HSE03 gives GeAs$_{4}$STe$_{6}$ in P$\bar{3}$m1 a calculated minimum vertical band gap of 0.530 eV.
evGW0@PBEsol gives AlInP$_{2}$ in P$\bar{4}$m2 a calculated minimum vertical band gap of 2.443 eV. When Al0.5In0.5P (alloy, F-43m) is measured, the smallest direct gap is 2.69 eV (film, 5 K).
MS0 gives BaAg2Cl8 in I422 a calculated minimum vertical band gap of 1.279 eV.
r2SCAN predicts that Cd$_{2}$BeTe$_{3}$ in P3m1 has a calculated minimum vertical band gap of 1.543 eV.
HISS predicts that Mo$_{2}$YLaN$_{6}$ in Amm2 (-2.25% biaxial strain in the (010) plane, other dimensions held) has a calculated minimum vertical band gap of 2.183 eV.
B1WC gives LuNaO$_{2}$ in P6$_{3}$/mmc a calculated minimum vertical band gap of 5.035 eV.
evGW0@r²SCAN predicts that CdScCsCl$_{6}$ in P312 has a calculated minimum vertical band gap of 7.630 eV.
TASK predicts that Mg$_{3}$BN$_{3}$ (magnesium boron nitride) in P6$_{3}$/mmc (-3% biaxial strain in the (0001) plane) has a calculated minimum vertical band gap of 3.272 eV.
HSE06 predicts that YScO$_{3}$ (yttrium scandate) in R3c has a calculated minimum vertical band gap of 6.272 eV.
HSE06 gives coesite (SiO2) in C2/c (-0.5% biaxial strain in the (010) plane) a calculated minimum vertical band gap of 7.888 eV. Experiment gives unstrained SiO2 (P42/mnm) an optical gap of 8.75 eV (single crystal, 290 K, optical absorption threshold).
HSE06 predicts that Zn$_{3}$HgSe$_{2}$Te$_{2}$ in R3m has a calculated minimum vertical band gap of 0.473 eV.
HSE06 predicts that Ca$_{4}$N$_{2}$ClI in R$\bar{3}$m (-1.2% biaxial strain in the (11-20) plane) has a calculated minimum vertical band gap of 3.518 eV, a strain-induced change in total energy of 2.398 meV atom⁻¹ and a mean in-plane stress σ$_{∥}$ (positive = tensile) of -1.563 GPa.
r²SCAN+D4 predicts that β-gallium oxide has a calculated minimum vertical band gap of 3.131 eV. When it is measured, the smallest direct gap is 4.76 eV (β, monoclinic).
GW (G0W0 from HSE06) predicts that chalcopyrite copper indium sulfide (+3% biaxial strain in the (001) plane, other dimensions held) has a calculated minimum vertical band gap of 0.898 eV. Measurements on unstrained CuInS2 (tetragonal, I-42d) find a band gap of 1.5 eV (direct).
r²SCAN0 predicts that AlPO$_{4}$ (aluminum phosphate) in Cmmm has a calculated minimum vertical band gap of 6.558 eV.
TASK predicts that GaTlMg$_{2}$Li$_{2}$O$_{6}$ in C2 has a calculated minimum vertical band gap of 3.371 eV.